DFT-r2SCAN run on lithium manganese tin oxide (LiMnSnO4) (No. 74) finished: largest spin moment on one atom = 3.750 μB
DFT-r2SCAN run on lead palladium germanide (Pb2Pd3Ge) (No. 166) finished: density of states within about 0.2 eV of the Fermi level = 0.445 states/eV per atom
DFT-PBEsol run on hafnium titanium vanadium oxide (HfTiV2O8) (No. 8) finished: net moment = 0.2 μB per atom
DFT-PBEsol run on lanthanum silver antimonide (LaAgSb2) (No. 129) finished: volume = 26 Å³ per atom
SCAN run on Co-Cu-Al compound CoCuAl2 (No. 123) finished: density of states within about 0.2 eV of the Fermi level = 0.281 states/eV per atom, mean Fermi velocity = 7.388 10⁵ m/s, spin polarisation near the Fermi level = 2.01 %, largest spin moment on one atom = 0.727 μB
PET-OMat-S (machine-learned potential) run on ScBi2GaO6 (R3) finished: volume = 13 Å³ per atom
DFT-PBEsol run on platinum silicide (PtSi) (No. 198), using the NiSi cell parameters finished: theoretical band gap = 0.0 eV [expt.: unstrained PtSi (B31, Pnma): band gap = 0 eV (a metal, no gap)]
r²SCAN+rVV10 run on β-Y2Si2O7 (C2/m) finished: bulk modulus = 149 GPa [expt.: Y2Si2O7 (γ, P21/c): bulk modulus = 112 GPa (ceramic)]
DFT-r2SCAN run on cubic SrNbO3, -0.75% equibiaxial strain in (001) finished: density of states within about 0.2 eV of the Fermi level = 0.244 states/eV per atom
PET-MAD-S 1.6+D3(BJ) (machine-learned potential) run on niobium molybdenum rhenium sulfide (NbMo2ReS8) (No. 44) (remark: without LO-TO splitting) finished: top optical phonon = 440 cm⁻¹
DFT-PBEsol run on BaTiO2S (No. 25), -2.4% equibiaxial strain in (010) finished: volume = 17 Å³ per atom
DFT-PBEsol run on CdZnTe2 (P3m1), +1.6% biaxial strain in the (0001) plane finished: strain normal to the (0001) plane = -1.005 %
WC run on Ge2SSe, sheet, +1% biaxial strain in its plane (remark: doubtful) finished: mean electron mass = 0.20 electron masses
revTPSS run on OsSbS (No. 14), under uniaxial strain of +4.5% in the [100] direction finished: theoretical band gap = 1.0 eV [expt.: unstrained OsSbS (P21/c): band gap = 1.2 eV (powder, 300 K, handbook value)]
HSE06@PBE run on CdSnSi2O6 (C2/c) finished: theoretical band gap = 4.1 eV
DFT (LDA) run on palladium cobalt platinum germanide (PdCo2PtGe2) (No. 187) finished: density of states within about 0.2 eV of the Fermi level = 0.971 states/eV per atom, spin polarisation near the Fermi level = -37.99 %, largest spin moment on one atom = 0.936 μB
PBE+D3(BJ) run on In2PAs (P-4m2), -0.5% biaxial strain in the (001) plane finished: volume = 27 Å³ per atom
MACE-MPA-0 (machine-learned potential) run on NbV2Si6 (C222) finished: shear modulus (Hill average) = 145.8 GPa, Young's modulus (Hill average) = 354.1 GPa
DFT-HSE06 run on bismuth aluminum oxide (BiAlO3) (No. 160) finished: theoretical band gap = 3.9 eV
DFT-PBE run on WMoO6, sheet (remark: doubtful) finished: shortest distance from W to its first shell of neighbours = 1.690 Å
PET-OMat-S (machine-learned potential) run on YMgAl (P-62m) finished: energy of formation = -0.2 eV per atom
DFT-PBE run on ordered PbTe0.5S0.5 (No. 166), under uniaxial strain of +2% in the [11-20] direction finished: volume = 32 Å³ per atom
GLLB-SC run on HfZrS4, sheet finished: hole mass (harmonic mean over directions) = 0.315 m_e
PET-MAD-S 1.6 (machine-learned potential) run on hcp Ta (No. 194) (remark: without LO-TO splitting) finished: top optical phonon = 174 cm⁻¹
PET-OMAD-S (machine-learned potential) run on Pt-Au compound PtAu3 (No. 221), using the Ru3Pt cell parameters finished: bulk modulus = 486 GPa
DFT-PBE run on ordered Ta1.5Nb0.5O5 (No. 25), under uniaxial strain of +1.5% in the [001] direction finished: volume = 13 Å³ per atom
PET-OMat-S (machine-learned potential) run on cerium oxide (CeO2) (No. 141) finished: energy relative to the fluorite structure = 124.8 meV/atom
DFT (LDA) run on nickel platinum fluoride (NiPtF6) (No. 148), +1.5% equibiaxial strain in (0001) finished: net moment = 0.2 μB per atom [expt.: unstrained NiPtF6 (LiSbF6 type, R-3): saturation moment per atom = 0.136 μB (4.2 K, magnetization vs 1/H)]
AM05 run on magnesium cadmium zinc oxide (MgCdZn2O4) (No. 6), strained +4.5% in shear between [100] and [010] finished: theoretical smallest direct gap = 0.715 eV
DFT-r2SCAN run on tungsten titanium oxide (WTiO4) (No. 31), at a pressure of 6 GPa finished: density of states within about 0.4 eV of the Fermi level = 0.396 states/eV per atom
DFT-PBEsol run on indium antimonide (InSb), +2% equibiaxial strain in (001) (remark: doubtful: differences from other cells or methods may come from unequal k-meshes, smearings or other settings; without LO-TO splitting) finished: top optical phonon = 170 cm⁻¹ [expt.: unstrained InSb (zinc blende, F-43m): highest zone-centre phonon = 180 cm⁻¹ (Raman spectroscopy)]
DFT-PBE run on rutile HfO2 (No. 136) (remark: doubtful; without LO-TO splitting) finished: top optical phonon = 778 cm⁻¹ [expt.: HfO2 (P21/c): highest zone-centre phonon = 773 cm⁻¹ (Raman scattering)]